PBEsol+D3(BJ) predicts that SbN2Se2 (C2/m) has a theoretical band gap of 0.00 eV.

Experimentally, Sb2SeTe2 (R-3m) has a volume of 30.32 Å³/atom (302 K, diffraction). LDA predicts that tetradymite-type Sb2SeTe2 has a mean atomic volume of 29.8 Å³ per atom.

optPBE-vdW predicts that TeSe2 (C2) (+1.6% strain applied along the [010] axis) (remark: doubtful: it relaxed to a cell whose proportions differ from the given one's by over 8%) has a lowest optical phonon frequency at Γ (imaginary shown as negative) of 97.75 cm^-1.

LDA predicts that WPt3 (P63/mmc) has a ΔH_f of -0.25 eV/atom.

PBEsol gives Ba2ScTaO6 (C2/m) a Debye temperature Θ_D from the average sound velocity of 514.2 K.

r2SCAN gives Mg2HgZnTe3S (Cm) a ΔH_f of -0.80 eV/atom.

r2SCAN gives NiAs2 (C2/c) a ΔH_f of -0.20 eV/atom.

PBEsol gives InGaS2 (I4/mcm) (remark: doubtful) a lowest optical phonon frequency at Γ (imaginary shown as negative) of -54.03 cm^-1.